DFT results

* orthorhombic Au1 Co2 Fe2 Ti1 (Imm2), (001) biaxial strain, ε = +2%: DFT-PBEsol (remark: doubtful) total magnetic moment per atom 1.02 Bohr magnetons per atom
* rhombohedral Al1 Cl6 Ru1 (R-3m), uniaxial [0001] strain of -2%: rVV10 (remark: not the ground state) total magnetic moment per atom 0.00 Bohr magnetons per atom
* Fe5W3 (R32): AM05 total magnetic moment per atom 0.92 Bohr magnetons per atom
* tetragonal Ag1 Bi1 Br8 Cr2 (I422): DFT-PBEsol (remark: not the ground state) total magnetic moment per atom 0.67 Bohr magnetons per atom
* tetragonal Fe1 Ga1 Ni1 Ta1 (I-4m2): MS-PBEl total magnetic moment per atom 0.49 Bohr magnetons per atom
* CeCo2P2 (I4/mmm): DFT-PBEsol total magnetic moment per atom 0.24 Bohr magnetons per atom
* orthorhombic B4 Mn1 (Pnnm): hybrid DFT (HSE06) total magnetic moment per atom 0.15 Bohr magnetons per atom
* TiV2Co6Sn3 (Immm), at 4 GPa: DFT-PBEsol total magnetic moment per atom 0.64 Bohr magnetons per atom
* cubic Cr1 Ru4 Ta3 (Im-3m): WC total magnetic moment per atom 0.49 Bohr magnetons per atom
* Y2Mn2CoNiGe4 (C222): DFT (r2SCAN) total magnetic moment per atom 0.84 Bohr magnetons per atom
* FeIn2 (Fmmm), on the lattice of FeSn2: DFT-PBEsol total magnetic moment per atom 0.00 Bohr magnetons per atom
* Mn2FeZn (P4/mmm): DFT (r2SCAN) (remark: doubtful: it relaxed to a cell whose proportions differ from the given one's by over 8%) total magnetic moment per atom 2.48 Bohr magnetons per atom
* FeAl (Cmcm): WC total magnetic moment per atom 0.83 Bohr magnetons per atom
* orthorhombic Co1 Fe1 Ni1 Pt1 (Pmmm): DFT (r2SCAN) total magnetic moment per atom 1.51 Bohr magnetons per atom; vs measured: Fe0.25Co0.25Ni0.25Pt0.25 (alloy, Fm-3m): saturation moment per atom = 1.464 μB (magnetization isotherm at 50 K)
* tetragonal Ag1 Ni2 S4 V1 (P-42m), uniaxial [110] strain of -1.2%: hybrid DFT (HSE06) total magnetic moment per atom 0.25 Bohr magnetons per atom
* 2H-VTe2: LDA (VWN) total magnetic moment per atom 0.26 Bohr magnetons per atom
* V4Mn2Ir5Ru (I4/mmm): hybrid DFT (HSE06) (remark: doubtful: it relaxed to a cell whose proportions differ from the given one's by over 8%) total magnetic moment per atom 1.25 Bohr magnetons per atom
* trigonal Cr1 Se1 Te1 (P3m1): mBEEF total magnetic moment per atom 0.83 Bohr magnetons per atom
* triclinic Gd5 O12 Sc1 Te1 (P1): HISS total magnetic moment per atom 1.84 Bohr magnetons per atom
* orthorhombic La1 Ni4 Pd1 (Cmmm): rev-vdW-DF2 total magnetic moment per atom 0.17 Bohr magnetons per atom
* SrRuTeO6 (P312), -2.4% uniaxial strain along [0001]: DFT-PBEsol total magnetic moment per atom 0.22 Bohr magnetons per atom
* cubic Fe1 Ga1 Mn1 Pd1 (F-43m): DFT-PBEsol total magnetic moment per atom 1.02 Bohr magnetons per atom
* rhombohedral Mo1 Ni1 O3 (R-3): rVV10 total magnetic moment per atom 0.21 Bohr magnetons per atom
* tetragonal Ru1 Si1 (P4/nmm), same cell size and shape as PtSi: r2SCAN+SOC total magnetic moment per atom 0.34 Bohr magnetons per atom